DFT results

| formula | symmetry | case | functional | remark | result | expt. |
|---|---|---|---|---|---|---|
| triclinic NF3·3HF | P1, No. 1 | - | r2SCAN+rVV10 | - | V/N 10.7 Å^3/atom | - |
| rhombohedral potassium yttrium telluride (KYTe2) | R-3m, No. 166 | (10-14) surface | r2SCAN | - | ionisation energy 4.78 eV | - |
| cubic GeTe | Fm-3m | (111) surface | r2SCAN+rVV10 | - | E_surf 0.40 J/m² | - |
| rhombohedral barium silver phosphide (BaAgP3) | R-3m, No. 166 | (10-11) surface | LDA | - | E_vac − EF 4.26 eV | - |
| C14 Laves phase ScTc2 | - | - | r2SCAN | - | bulk modulus B0 201 GPa | - |
| TlBaLaSc2S6 | Cc | - | r2SCAN | - | heat of formation -2.08 eV atom⁻¹ | - |
| trigonal ordered Ga0.5Al0.5N | P3m1, No. 156 | - | HSE06 | - | heat of formation -1.03 eV atom⁻¹ | - |
| cubic KTaSb2O6 | Pa-3, No. 205 | - | r2SCAN+U | - | heat of formation -2.21 eV atom⁻¹ | - |
| cubic TiMoRe2 intermetallic | Fm-3m, No. 225 | - | r2SCAN | - | bulk modulus B0 291 GPa | - |
| defect chalcopyrite ZnAl2Te4 | - | - | HSE06 | - | V/N 31.1 Å^3/atom | - |
| AgAu2NbTe4 | P-42m | temperature: 900, bands: hse06, carriers: electrons, doping: 19 | phonons at Γ and the response to a field (r2SCAN+rVV10) | - | static relative permittivity supplied to AMSET 9.8; effective polar optical phonon energy 12 meV | - |
| D019 WIr3 | P63/mmc | - | r2SCAN | - | heat of formation -0.37 eV atom⁻¹ | - |
| monoclinic mercury molybdenum selenide (HgMo3Se6) | C2/m, No. 12 | (001) surface | r2SCAN+rVV10 | - | E_surf 0.19 J/m² | - |
| monoclinic Ca2PbGeTe4 | Pm, No. 6 | - | G0W0@r2SCAN (with r2SCAN's spin-orbit coupling added) | - | calculated smallest direct gap from G0W0 with spin-orbit coupling 1.04 eV; calculated G₀W₀+SOC gap difference Eg(direct) − Eg(fundamental) 0.00 eV | - |
| NiAs-type PtBi | P63/mmc | - | r2SCAN | - | V/N 23.0 Å^3/atom | volume 22.13 Å³/atom (diffraction) |
| monoclinic bismuth niobium oxide (BiNb3O9) | Pc, No. 7 | (100) surface | r2SCAN | - | E_surf 0.86 J/m² | - |
| CdGa2GeAs4 | I-42m | temperature: 300 | r2SCAN+rVV10 | - | κL along the highest-κ direction at 300 K (r2SCAN, BTE) 13.20 W m⁻¹ K⁻¹; average LTC at 300 K excluding isotope scattering, from r2SCAN Boltzmann transport calculations 13.07 W m⁻¹ K⁻¹; fractional four-phonon contribution to the inverse lifetime of heat-carrying phonons at 300 K from Boltzmann transport theory at the r2SCAN level 10.5 %; r2SCAN BTE mean free path Λ50 at 50% thermal conductivity accumulation at 300 K 187.9 nm; κL along a at 300 K (BTE, r2SCAN) 13.20 W m⁻¹ K⁻¹; lattice thermal cond. κ_latt ∥ b (T = 300 K, r2SCAN, Boltzmann eq.) 13.20 W m⁻¹ K⁻¹ | - |
| CaGd2ThAs4 | I4/mmm | - | r2SCAN | - | highest magnetic moment on any atom 7.04 μB; Js 0.00 T; absolute DOS spin polarization at EF 0.00 %; magnetic energy difference ΔE = E_other − EFM (lowest-energy other order) -8 meV per magnetic atom | - |
| orthorhombic platinum gold oxide (Pt3AuO6) | Cmmm, No. 65 | - | r2SCAN | - | mass density 12.35 g/cm³; cohesion energy 4.21 eV atom⁻¹; total DOS at the Fermi energy 0.155 per eV per atom | - |
| cubic cadmium scandium oxide (CdSc2O4) | Fd-3m, No. 227 | - | r2SCANh | - | total magnetic moment per atom 0.00 Bohr magnetons per atom | - |
| monoclinic NaCa2GdFe4Ti8O24 | Pm, No. 6 | - | r2SCAN+U | the magnetic order is undecided | total magnetic moment per atom 0.17 Bohr magnetons per atom | - |
| hexagonal Ti2AsSe | P6_3/mmc, No. 194 | - | r2SCAN+rVV10 | - | V/N 17.6 Å^3/atom | - |
| rhombohedral ordered GeTe0.75S0.25 | R-3m, No. 166 | temperature: 600, bands: hse06, carriers: holes, doping: 19 | AMSET without the carriers' screening of phonons (r2SCAN's bands fitted to HSE06's, with spin-orbit coupling) | - | polar optical phonon (POP) fraction of intrinsic hole scattering at 600 K 85 %; hole POP scattering rate at 600 K (undoped crystal) 44.0 per ps; AMSET electrical conductivity at 600 K for a hole concentration of 10¹⁹ cm⁻³ 114 S/cm; Seebeck coefficient calculated with AMSET at 600 K and a hole concentration of 10¹⁹ cm⁻³ 358 uV/K | - |
| rhombohedral SrPt2Al intermetallic | R-3m, No. 166 | - | isotropic Eliashberg theory in r2SCAN | - | Tc (iso. Eliashberg, r2SCAN) 0.0 K | - |